| Formula | Symmetry | Case | Theory | Remark | Result | observed |
|---|---|---|---|---|---|---|
| (100) Ag2SnTe3 surface | No. 36 | 13.5 Å thick | DFT-r2SCAN | - | ionization energy 4.99 eV | - |
| ordered Cd0.75Hg0.25S | No. 31 | - | DFT-HSE06 | - | theoretical band gap 1.74 eV | - |
| (010) Sc6ZnAl5 surface | No. 65 | 14.2 Å thick | DFT-r2SCAN | - | mean distance to the nearest neighbour 2.906 Å; distance between the film's outermost nuclei 12.26 Å; shortest distance between two atoms 2.887 Å | - |
| Pb3Sn2S4Se | No. 5 | Ge_Pb (site 3 of 3), substituted fraction x = 1/15 | DFT-r2SCAN | - | lattice constant a 7.320 Å; lattice constant b 21.29 Å; lattice constant c 4.242 Å; mean distance from the doped site to its 6 nearest neighbours 2.912 Å; change in volume per atom 1.665 % | - |
| lithium peroxide | No. 187 | - | DFT-HSE06 | - | theoretical widest gap near the Fermi level 3.917 eV; theoretical gap between filled and empty levels 3.917 eV | LiO (P63/mmc): optical gap 3.0 eV (powder, 295 K, UV/Vis diffuse reflectance) |
| Ca7ZnRu2O12 | R32 | - | DFT-HSE06 | - | largest spin moment on one atom 1.547 μB | - |
| Ta3Sn | No. 123 | Sn_Ta^{×} (site 2 of 2), calculated in a cell of 32 atoms | DFT-PBEsol | - | density of states within about 0.4 eV of the Fermi level 0.642 states/eV per atom | - |
| VIrRhCo | No. 10 | - | DFT-r2SCAN | - | lattice constant a 3.602 Å; lattice constant b 3.738 Å; lattice constant c 3.761 Å; density 13.28 g/cm³; mean distance to the nearest neighbour 2.595 Å; mean distance from V to its 12 nearest neighbours 2.617 Å | - |
| RuCuAl2 | No. 225 | - | vdW-DF-C09 | doubtful: it includes the strain energy of another functional's geometry | energy of formation -0.41 eV/atom | - |
| Zr6BiSb2O6 | Fmmm | - | DFT-PBEsol | doubtful: it relaxed to a cell whose proportions differ from the given one's by over 8% | energy of formation -2.35 eV/atom | - |
| (110) Hf2VZn surface | No. 123 | 11.6 Å thick | DFT-HSE06 | - | density of states within about 0.2 eV of the Fermi level 0.838 states/eV per atom | - |
| VWCr2 | P4/mmm | Mo substituting for W, 1 in 8 | DFT-HSE06 | - | substitution energy 0.08 eV | - |
| (001) ordered Ta0.5Nb0.5C surface | No. 141 | 11.1 Å thick | r2SCAN+SOC | - | work function 3.63 eV | - |
| (11-20) ordered Mg0.5Cd0.5Se surface | No. 166 | 5.9 Å thick | DFT-PBEsol | - | work function 4.60 eV | - |
| Rh3Ga2Al2 | No. 166 | Zn_Al, substituted fraction x = 1/8 | PET-MAD-S 1.6 (machine-learned potential) | - | substitution energy 1.03 eV | - |
| (110) Nb2WCrC2 surface | No. 99 | 6.7 Å thick | DFT-PBEsol | - | surface energy 2.44 J/m2 | - |
| Ta5Mo | No. 164 | - | PET-OMat-S (machine-learned potential) | - | lowest optical phonon at the zone centre (negative if imaginary) 95.83 cm⁻¹ | - |
| orthorhombic calcium titanate | No. 62 | - | DFT-r2SCAN | - | energy of formation -3.49 eV/atom | formation enthalpy -1660.6 kJ/mol (298 K) |
| HfPd6In | No. 123 | In_Pd^{×} (next to 4 In and 8 Pd), 32-atom cell, chemical potentials of the pure elements | DFT-HSE06 | doubtful: it includes the strain energy of another functional's geometry | defect formation energy 0.08 eV | - |
| Sr2Au3Ga | No. 25 | - | r2SCAN+SOC | - | density of states within about 0.4 eV of the Fermi level 0.496 states/eV per atom | - |
| GdAlO3 perovskite | Pnma | Sn substituting for Al, 1 in 8 | DFT-PBEsol | - | substitution energy 6.31 eV | - |
| CuGaGe | F-43m | (110) surface, 8.2 Å film | DFT-PBEsol | - | theoretical band gap 0.00 eV | - |
| (001) niobium dioxide surface | No. 14 | 10.1 Å thick | vdW-DF-cx | doubtful: it includes the strain energy of another functional's geometry | surface energy 1.22 J/m2 | - |
| (11-20) V4ZnGeC2 surface | No. 187 | 5.9 Å thick | r2SCAN+rVV10 | - | density of states within about 0.2 eV of the Fermi level 0.759 states/eV per atom | - |
| ZrWMo2S8 | P-6m2 | - | r2SCAN+rVV10 | - | lattice constant a 3.265 Å; lattice constant c 24.81 Å | - |
| Ga5AlAs2Sb4 | Cm | neutral Ga vacancy (site 5 of 5), 36-atom cell | DFT-HSE06 | - | theoretical gap between filled and empty levels 0.000 eV | - |
| PtPdTe3Se | P3m1 | - | MACE-MPA-0 (machine-learned potential) | doubtful: it includes the strain energy of another functional's geometry | energy of formation -0.37 eV/atom | - |
| Sr2AgGa | No. 11 | Vac_Sr^{×} (next to 4 Ag and 3 Ga), calculated in a cell of 32 atoms | DFT-PBEsol | - | density of states within about 0.4 eV of the Fermi level 0.755 states/eV per atom | - |
| Ag5Cu4 | P31m | neutral Ag vacancy (next to 6 Ag and 6 Cu), 27-atom cell | DFT-PBEsol | - | density of states within about 0.4 eV of the Fermi level 0.280 states/eV per atom | - |
| Ba3TaNbCrO9 | No. 156 | - | DFT-HSE06 | - | theoretical band gap 0.00 eV | - |
| Ga4AlBP6 | P3m1 | neutral Ga vacancy (site 4 of 4), 48-atom cell, from the pure elements | PBEsol+D3 | doubtful: it includes the strain energy of another functional's geometry | defect formation energy 3.92 eV | - |
| (110) AuAg4Zn4 surface | No. 139 | 18.6 Å thick | DFT-PBEsol | - | work function 4.51 eV | - |